Calculations on L12 PtCu$_{3}$ with revPBE yield a lattice constant a of 3.753 angstrom. Experiment gives it a = 3.68 Å (cP4). With rVV10, we obtain for cementite (iron carbide) in Pnma, #62 a formation energy per atom of 0.12 eV/atom. In the lab, it shows a formation enthalpy of 25.1 kJ/mol (298 K). With r2SCAN+D4, we obtain for FeI2 in P-3m1 a local spin moment on Fe of 3.52 μ_B. Experimentally, it has an ordered moment of 3.7 μB (CdI2 type, for Fe). Calculations on B2 NiGa in Pm-3m with optB88-vdW yield a lattice constant a of 2.918 angstrom. Measurements on NiGa (Pm-3m) find a = 2.879 Å (β, CsCl type). With B3LYP, we obtain for double perovskite cesium sodium iron chloride a calculated smallest direct gap of 3.15 eV. In experiments on it, the optical gap is 2.1 eV (roughly, at room temperature, by optical absorption and photoluminescence, on a single crystal). Calculations on pyrite-type platinum diarsenide with optB86b-vdW yield a formation energy per atom of -0.51 eV/atom. In experiments on PtAs2 (Pa-3), the formation enthalpy is -176 kJ/mol (give or take 0.051, at 298 K, from decomposition pressures by torsion effusion). With LAK, we obtain for hexagonal Fe$_{2}$BP$_{3}$O$_{12}$ in P6$_{3}$/m, #176 a local spin moment on Fe of 3.99 μ_B. Calculations on monoclinic dithallium telluride in C2/c, #15 with B3LYP (remark: it relaxed far from the starting structure) yield a calculated smallest direct gap of 1.73 eV. With revPBE+D3, we obtain for monoclinic tantalum pentachloride in C2/m, #12 a V/N of 26.3 Å3/atom. Experimentally, it has a volume of 26.38 Å³/atom (193 K, diffraction). Calculations on cubic ammonium chloride in P$\bar{4}$3m, #215 with vdW-DF3-opt2 yield a V/N of 9.2 Å3/atom. Calculations on orthorhombic BaSm$_{2}$CuO$_{5}$ in Pnma, #62 with GGA-PBEsol (remark: of the electrons alone, at long wavelengths) yield a real part of the refractive index of 2.71 and a Δn of 0.679. Calculations on monazite-type strontium selenate with AM05 yield a V/N of 14.8 Å3/atom. In experiments on it, the volume is 14.52 Å³/atom (diffraction). With optB88-vdW, we obtain for hexagonal Mo$_{5}$Ge$_{3}$ in P6$_{3}$/mcm, #193 a lattice constant a of 7.456 angstrom and a length of lattice vector c of 5.149 angstrom. With vdW-DF3-opt2, we obtain for half-Heusler TiCoSn a V/N of 17.1 Å3/atom. Measurements on it find a volume of 17.97 Å³/atom (diffraction). Calculations on Be3Mn4Si3O12S in P-43n with HSE06+D3 (remark: D3 may have made this false) yield a calculated smallest direct gap of 4.81 eV. Calculations on monoclinic titanium trisulfide in P2$_{1}$/m, #11 with r2SCAN+rVV10 (remark: without LO-TO splitting) yield a highest Γ-point phonon frequency of 569 cm^-1. As measured, TiS3 (P21/m) has a highest zone-centre phonon of 556 cm⁻¹ (monoclinic, 300 K, Raman spectroscopy). Calculations on rhombohedral Bi2Te3 in R-3m (on the r2SCAN+rVV10 structure) with DD-r2SCANH (remark: without spin–orbit coupling, which may invert its bands) yield a calculated energy gap of 0.85 eV. In the lab, it shows a band gap of 0.15 eV (rhombohedral tetradymite, spectroscopy). With GGA-PBEsol, we obtain for ilmenite ferrous titanate in R$\bar{3}$, #148 a length of lattice vector c of 13.870 angstrom. When it is measured, a = 5.093, c = 14.055 Å (ilmenite). Calculations on rhombohedral YFe$_{3}$ in R$\bar{3}$m, #166 with r²SCAN yield a formation energy per atom of 0.01 eV/atom. Calculations on melilite-type strontium magnesium disilicate with GGA-PBEsol yield a lattice constant a of 8.004 angstrom and a length of lattice vector c of 5.143 angstrom. In the lab, Sr2MgSi2O7 (P-421m) shows a = 8.01, c = 5.164 Å (powder X-ray diffraction). Calculations on L21 Ni$_{2}$VGa with PET-OMat (a learned potential that was trained on PBE), at its own relaxed structure and not DFT's yield a formation energy per atom of -0.28 eV/atom. With BLYP, we obtain for cubic trimanganese silicide in Fm$\bar{3}$m, #225 a formation energy per atom of -0.15 eV/atom. Experimentally, it has a formation enthalpy of -136.8 kJ/mol. Calculations on magnetoplumbite-type barium ferrite with MS2 yield a V/N of 9.3 Å3/atom. When it is measured, the volume is 10.75 Å³/atom (diffraction). Calculations on monoclinic Mn$_{2}$Al$_{3}$Si$_{3}$O$_{11}$(OH)$_{3}$ in P2$_{1}$/m, #11 with PBE+U (remark: in its own antiferromagnetic order) yield a net spin moment of 0.00 μB per atom. With GGA-PBEsol, we obtain for chalcopyrite zinc tin arsenide a formation energy per atom of -0.15 eV/atom. Experiment gives ZnSnAs2 (I-42d) a formation enthalpy of -58.6 kJ/mol. Calculations on rock-salt TiC in Fm-3m with HSE yield a formation energy per atom of -0.97 eV/atom. Experiment gives it a formation enthalpy of -184.1 kJ/mol (298.15 K, oxygen bomb calorimetry). With r2SCAN+rVV10, we obtain for Fe2B2O5 in P-1 a V/N of 9.9 Å3/atom. Calculations on B1 yttrium monosulfide with rev-vdW-DF2 yield a lattice constant a of 5.501 angstrom. Measurements on YS (Fm-3m) find a = 5.496 Å (cubic). With CAM-B3LYP, we obtain for Ba2BiInSe5 in Cmc21 (on the r2SCAN+rVV10 structure) a calculated smallest direct gap of 4.54 eV. Calculations on chalcopyrite CuAlSe2 in I-42d with HSEsol yield a V/N of 21.3 Å3/atom. Measurements on CuAlSe2 (I-42d) find a volume of 21.54 Å³/atom (diffraction). With r2SCAN+rVV10, we obtain for jeppeite (K2Ti6O13) in C2/m a V/N of 12.6 Å3/atom. Experimentally, it has a volume of 12.73 Å³/atom (diffraction). With vdW-DF3-opt2, we obtain for Cu3PS4 in Pmn21 a formation energy per atom of -0.32 eV/atom.